With PET-OMat-S (machine-learned potential), we obtain for HfZr2STe5 (space group Cm) (remark: doubtful: it includes the strain energy of another functional's geometry) an energy of formation of -0.99 eV/atom. With r²SCAN-L, we obtain for BiPd5Se2 (space group I4/mmm) a density of states within about 0.2 eV of the Fermi level of 0.513 states/eV per atom. With DFT-PBEsol, we obtain for a P-on-O substitution (4-fold site) in ZnCa2O3 (space group Cmc21) (1-in-24 replacement) a net spin moment of the cell of 1 μB and a largest spin moment on one atom of 0.236 μB. With rMS-RPBEl, we obtain for Al4InAu3Ca2 (space group P-4m2) a density of states within about 0.4 eV of the Fermi level of 0.412 states/eV per atom. Calculations on CrSiTe3 (space group R-3) with SCAN yield a theoretical widest gap near the Fermi level of 0.624 eV and a theoretical gap between filled and empty levels of 0.624 eV. In the lab, it shows a band gap of 0.4 eV (layered rhombohedral R-3, single crystal, 300 K, UV-visible absorption). Calculations on GaTi3N (space group R-3m) with PBEsol+DMFT yield a theoretical band gap of 0.00 eV. Calculations on Ta2SrBaN2O4 (space group Cm) with vdW-DF3-opt1 yield a mean electron mass of 0.41 m_e. With MS-B86bl, we obtain for the (110) surface of RhCoAl2 (space group Fm-3m) (12.3 Å film) a work function of 4.83 eV. Calculations on In (space group P63/m) with BEEF-vdW yield a density of states within about 0.4 eV of the Fermi level of 0.480 states/eV per atom. Calculations on neutral Ag on the Pt site in AgPtMo6 (space group Pm-3) (32-atom supercell) with HSE12s yield a density of states within about 0.4 eV of the Fermi level of 0.706 states/eV per atom. With DFT-r2SCAN, we obtain for CuZnAs (space group F-43m) a density of states within about 0.4 eV of the Fermi level of 0.215 states/eV per atom. Calculations on IrBaO3(10-10) surface (space group P63mc) (thickness t = 14.8 Å) with DFT-r2SCAN yield a mean distance to the nearest neighbour of 2.160 Å, a distance between the film's outermost nuclei of 13.11 Å and a shortest distance between two atoms of 2.000 Å.